DFT results

MACE-MPA-0 (machine-learned potential) gives V2WNb2 in R-3m (on the lattice of V2WMn2) an elastic constant C44 of 49.77 GPa, a Poisson's ratio (Hill average) of 0.442, a longitudinal speed of sound in a polycrystal of 6.272 km/s, a transverse speed of sound in a polycrystal of 2.017 km/s and an elastic Debye temperature of 290.4 K.

DFT (PBEsol) gives Ce4IrSeS2 in #10 a volume of 23.1 Å³/atom.

rVV10 gives C7H8P4Te in P21 a volume of 13.5 Å³/atom.

HSE06+D3 predicts that CO2 in P42/mnm (remark: doubtful: two programs disagree under rVV10) has a volume of 15.1 Å³/atom. In the lab, CO2 (Pa-3) shows a volume of 14.82 Å³/atom (150 K, diffraction).

TPSS predicts that VAu3 in Pm-3m has a magnetic moment of 0.86 μB/atom.

rVV10 gives Mg2Pb4I11Br in Pm a density of 5.527 g/cm³, a mean distance to the nearest neighbour of 3.139 Å, a lattice constant a of 7.621 Å, a lattice constant b of 4.425 Å, a lattice constant c of 21.10 Å and a β of the conventional cell of 96.59 °.

rev-vdW-DF2 gives LiH3O2 in #12 an electron effective mass of 0.56 m_e.

DFT (PBEsol) gives PbZrN2 in R-3m (remark: doubtful: the gap is so narrow that the bands may be inverted) a hole mass (harmonic mean over directions) of 0.327 m_e.